| formula | space group | case | functional | remark | highest phonon wavenumber at q = 0 (without LO–TO splitting) [cm⁻¹] | experiment |
|---|---|---|---|---|---|---|
| thallium monotelluride (TlTe) | #140 | - | MACE-MPA-0 (machine-learned potential) | without LO-TO splitting | 143 | - |
| In3GaAs2Sb2 | #25 | - | DFT-PBEsol | without LO-TO splitting | 221 | - |
| calcium mercury oxide (Ca3HgO) | #221 | - | DFT-PBEsol | without LO-TO splitting | 276 | - |
| gadolinium silver germanide (GdAgGe) | #194 | - | PET-OMat-S (machine-learned potential) | without LO-TO splitting | 204 | - |
| Pd6Ni intermetallic | #12 | - | DFT-PBEsol | without LO-TO splitting | 223 | - |
| TaIrCoCu intermetallic | #216 | - | MACE-MPA-0 (machine-learned potential) | without LO-TO splitting | 193 | - |
| Mg6Zn4Se2TeS7 | Pm | - | PET-OMat-S (machine-learned potential) | without LO-TO splitting | 385 | - |
| wurtzite CdO | P63mc | +2% uniaxial strain along [11-20], other dimensions held | AM05 | without LO-TO splitting | 420 | unstrained CdO (rocksalt, Fm-3m): highest zone-centre phonon = 262 cm⁻¹ (infrared measurements) |
| BaRhO6I | #149 | - | DFT-PBEsol | without LO-TO splitting | 643 | - |
| YPd2In3 intermetallic | #191 | - | PET-OMAD-S (machine-learned potential) | without LO-TO splitting | 249 | - |
| TiCr5Ga2 | P-4m2 | - | PET-OMat-S (machine-learned potential) | without LO-TO splitting | 325 | - |
| dipotassium monoxide (K2O) | #166 | - | SevenNet-0 (machine-learned potential) | without LO-TO splitting | 253 | - |
| Ru2RhCo4Ni intermetallic | #123 | - | DFT-PBEsol | without LO-TO splitting | 263 | - |
| Ru6PtPd intermetallic | #225 | - | PET-OMat-S (machine-learned potential) | without LO-TO splitting | 214 | - |
| Ti2RuRhCo2Al2 | #115 | - | PET-OMat-S (machine-learned potential) | without LO-TO splitting | 389 | - |
| Cd4ZnSeTe4 | #8 | - | DFT-r2SCAN | without LO-TO splitting | 197 | - |